Computed values

| Compound | Space group | Case | Method | Remark | Result | expt. |
|---|---|---|---|---|---|---|
| ZnSn3O4 | Amm2, #38 | isolated sheet, 2-layer stack | PBE+D3(BJ) | - | calculated band gap 1.4 eV | - |
| FeB-type HfSi(001) | - | slab thickness = 15.6 Å | PW91 | doubtful: it includes the strain energy of another functional's geometry | surface energy 2.3 J/m2 | - |
| InSbSe3 | R3m | sheet, 2 layers | vdW-DF-cx | - | calculated smallest direct gap 0.807 eV | bulk InSbSe3 (Pnma): band gap 0.92 eV (optical measurement) |
| ZnO(110) | F-43m, #216 | slab thickness = 8.1 Å | HSE06@PBE | - | calculated band gap 2.9 eV | bulk ZnO (zinc blende, F-43m): band gap 3.27 eV |
| HfZrS3Te | P3m1 | neutral S vacancy (site 2 of 3), 24-atom cell | optB88-vdW | - | density of states within about 0.4 eV of the Fermi level 0.357 states/eV per atom | - |
| GeSi9 | Cm | - | DFT (PBEsol) | - | lattice constant a 12.79 Å; lattice constant b 3.859 Å; lattice constant c 9.447 Å | - |
| Co2MoTiSi2(100) | Pmn21, #31 | slab thickness = 7.2 Å | SevenNet-0 (machine-learned potential) | - | surface energy 2.1 J/m2 | - |
| BiSb3Se2Te4 | Cm | neutral Sb-on-Se antisite (6-fold site), 30-atom cell | r²SCANh | - | calculated widest gap near the Fermi level 0.217 eV; calculated gap between filled and empty levels 0.000 eV | - |
| Zn4S3Se(010) | Cm, #8 | slab thickness = 5.8 Å | DFT (PBEsol) | - | surface energy 0.5 J/m2 | - |
| InBP2(11-20) | R3m, #160 | slab thickness = 7.3 Å | DFT (PBEsol) | - | ionization energy 5.0 eV | - |
| AlInAsSb(11-20) | R3m, #160 | slab thickness = 8.8 Å | DFT (PBE) | - | surface energy 0.5 J/m2 | - |
| HfMoAs4 | Cm | Sb substituting for As (next to 3 As, 2 Hf and 3 Mo), 1 in 24 | DFT (PBEsol) | - | calculated gap between filled and empty levels 0.056 eV | - |
| Co2InLi3O6 | C2/m, #12 | - | r2SCAN meta-GGA | doubtful | hole mass (harmonic mean over directions) 3.946 m_e | - |
| BiSi2NbO8(100) | I-4m2, #119 | slab thickness = 3.4 Å | SevenNet-0 (machine-learned potential) | - | surface energy 0.5 J/m2 | - |
| MnP-type PdSi | - | - | PET-OMat-S (machine-learned potential) | - | volume 15 Å³/atom | volume 14.65 Å³/atom (diffraction) |
| GaAlO3(11-20) | R3c, #161 | slab thickness = 9.7 Å | PBE+D4 | - | electron affinity 4.6 eV | - |
| PbMgO3(11-20) | R3c, #161 | slab thickness = 5.4 Å | DFT-LDA | - | ionization energy 7.0 eV | - |
| CuI | P3m1, #156 | isolated sheet, 2-layer stack | PET-MAD-S 1.6+D3(BJ) (machine-learned potential) | - | cleavage energy 0.3 J/m2 | - |
| TiPN3 | Amm2, #38 | Ti-site Sb (SbTi), 1-in-6 replacement | DFT (PBE) | - | calculated widest gap near the Fermi level 0.687 eV; calculated gap between filled and empty levels 0.000 eV | - |
| Au2Cu5 | C2/m | (100) surface, 4.4 Å film | DFT (PBE) | - | work function 4.8 eV | - |
| InSbNi2O6 | R3, #146 | Ni-site Zn (ZnNi) (site 1 of 2), dopant: Zn, 12.5% | DFT-LDA | not the ground state | net spin moment of the cell 14 μB; largest spin moment on one atom 1.532 μB | - |
| zinc-blende SiGe(110) | - | hydrogen-terminated film, 5.9 Å thick | HSEsol | - | electron affinity 3.0 eV | - |
| Cd2AsPSe6 | R3 | - | rVV10 | - | bulk modulus 30 GPa | - |
| wurtzite InSb(10-10) | - | slab thickness = 16.2 Å | LAK | - | electron affinity 4.0 eV | InSb (F-43m): electron affinity 4.59 eV (300 K) |
| ZrPI | P3m1 | sheet, 2 layers | PBE+D3(BJ) | doubtful | electron affinity 5.9 eV | - |
| Sn2PdAu(11-20) | P-3m1, #164 | slab thickness = 8.5 Å | PW91 | - | density of states within about 0.2 eV of the Fermi level 0.535 states/eV per atom | - |
| Nb3Ta3CP5 | R32, #155 | - | PET-OMat-S (machine-learned potential) | - | volume 19 Å³/atom | - |
| Sc2LiNaF8 | P2/m, #10 | - | r2SCAN meta-GGA | - | calculated band gap 6.6 eV | - |
| GaAl3As3Bi(11-20) | R3m, #160 | slab thickness = 4.1 Å | HSE06 hybrid DFT | - | ionization energy 5.7 eV | - |
| Ir3Zr | - | film, in (111) orientation,, ~9 Å thick, outermost Ir replaced by Ru | DFT (PBE) | - | mean distance to the nearest neighbour 2.732 Å; height between the outermost atoms 6.800 Å; distance from a replaced site to the nearest atom of the rest of the film 2.727 Å | - |
| awaruite (FeNi3) | - | (111) facet, slab thickness = 8.1 Å | DFT-LDA | - | work function 5.1 eV | - |
| TiAl2BaO6 | R-3, #148 | - | DFT (PBE) | doubtful | lattice constant c 18.99 Å | - |